DFT results

Task: estimate the DFT (LDA) result for a tetragonal Li₂Cu₂TiS₄(001) slab in I-42m, #121 (film 11.2 angstroms in thickness).
Answer: computed smallest direct gap 1.884 eV

Q: What does hybrid DFT (HSE06) give for MgZnS2 in I-42d?
A: The computed smallest direct gap is 3.891 eV.

Q: What does HISS+SOC give for a hexagonal ordered Ba₀.₅Ca₀.₅As(11-20) slab in P-6m2, #187 (film 9.4 angstroms in thickness)?
A: The computed smallest direct gap is 0.761 eV.

Q: What does hybrid DFT (HSE06) give for hexagonal BaCuSb in P6₃/mmc, #194?
A: The computed smallest direct gap is 0.647 eV.

Task: estimate the hybrid DFT (HSE06) result for the (11-20) surface of In4P3As in P3m1 (10.5 Å film).
Answer: computed smallest direct gap 1.831 eV

Task: estimate the HISS result for a monoclinic AlB₅N₆(100) slab in C2, #5 (film 7.9 angstroms in thickness).
Answer: computed smallest direct gap 4.292 eV

Q: What does hybrid DFT (HSE06) give for a trigonal InGa₃N₂As₂(11-20) slab in P3m1, #156 (film 3.6 angstroms in thickness)?
A: The computed smallest direct gap is 2.683 eV.

Task: estimate the hybrid DFT (HSE06) result for a monoclinic ordered K₀.₄Li₀.₆Br(010) slab in C2/m, #12 (film 4.2 angstroms in thickness).
Answer: computed smallest direct gap 5.652 eV

Task: estimate the hybrid DFT (HSE06) result for a (100)-oriented slab of ordered Sc₀.₂In₀.₈N (~7 Å thick ({310} of the parent cubic lattice), outermost In replaced by Y).
Answer: computed smallest direct gap 1.528 eV

Q: What does HSE12s give for the (010) surface of Ag2GeSTe2 in Cmc21 (10.9 Å film)?
A: The computed smallest direct gap is 1.236 eV.

Q: What does GW (G₀W₀@r2SCAN) give for the (11-20) surface of MgPbSnSe3 in P3m1 (6.2 Å film)?
A: The computed smallest direct gap is 1.615 eV.

Task: estimate the hybrid DFT (HSE06) result for the (11-20) surface of In3GaAs4 in P3m1 (10.5 Å film).
Answer: computed smallest direct gap 1.494 eV
In the lab, bulk In3GaAs4 (alloy, F-43m) shows a band gap of 0.57 eV (13 K, photoluminescence).